Simulation summary

Formula & Symmetry & Case & Method & Theoretical band gap [eV] & experiment \\
\hline
Si2CGe & Pm & +2.4% uniaxial strain along [001] & DFT-r2SCAN & 0.00 & - \\
Ti₂V₂Si₃Ge & Pmm2 & -1.5% uniaxial strain along [001] & DFT-PBE & 0.00 & - \\
HfZr₃O₈ & Pmm2 & -0.8% biaxial strain in the (100) plane & HSE06@PBE & 6.12 & - \\
GaBP₂ & P4̄m2 & on the lattice of AlBP2 & AM05 & 0.26 & - \\
Mg₃ZnO₄ & Imm2 & +1% uniaxial strain along [100] & HSE06@PBE & 4.09 & - \\
SbVS4 & P63/mmc & spins alternating (0001) planes & vdW-DF-cx & 0.00 & - \\
LiAlVP₃ & Ama2 & - & DFT-PBE & 0.00 & - \\
ZnGaPS & R3m & - & GW (G0W0 from PBE) & 2.80 & - \\
elemental sulfur & P3₂21 & - & PBE+D3(BJ) & 1.84 & S (native sulfur, Fddd): band gap 2.6 eV (approximate) \\
wurtzite indium monoarsenide & - & - & DFT-HSE06 & 0.21 & InAs (wurtzite, P63mc): band gap 0.44 eV (nanostructure, 300 K, polarized photocurrent spectroscopy) \\
CaCu5-type LaCo₅ & P6/mmm & +2% biaxial strain in the (0001) plane & rVV10 & 0.00 & - \\
Hf₂Zr₂S₃Se₅ & P3m1 & +3% biaxial strain in the (0001) plane, other dimensions held & PW91 & 0.53 & - \\
WMo₂ReS₈ & Pmm2 & -2.4% uniaxial strain along [010] & DFT-r2SCAN & 0.00 & - \\
zinc-blende aluminum monophosphide & - & - & GW (G0W0 from PBE) & 2.36 & band gap 2.42 eV (298 K) \\
MoSeTe & P6̄m2 & - & HSE06@PBE & 1.10 & - \\
MgSc₂ZrO₆ & P4/mmm & - & PBE0 & 1.09 & - \\
ZrTi₆N₇ & R3̄m & at 10 GPa & DFT-PBE & 0.00 & - \\
tungsten(IV) selenide & P6₃/mmc & on the lattice of WS2 & DFT (LDA) & 0.48 & unstrained WSe2 (P63/mmc): band gap 1.2 eV (indirect) \\
Pb2Si3C3Sn2 & R3m & on the lattice of Ge2Si3C3Sn2 & DFT-PBE & 0.00 & - \\
Sc₂PbSnO₆ & R3 & +6.75% shear strain between [1-100] and [11-20] & DFT-PBE & 2.27 & - \\
CdHgSTe & P3m1 & -0.5% biaxial strain in the (0001) plane & DFT-PBEsol & 0.00 & - \\
Au₃Cu₄ & Imm2 & +2% biaxial strain in the (001) plane & DFT-PBEsol & 0.00 & - \\
HfSnSi₂O₈ & P3 & at 4 GPa & DFT-r2SCAN & 4.19 & - \\
Ca₃MgO₄ & P4/mmm & - & DFT-PBEsol & 3.75 & - \\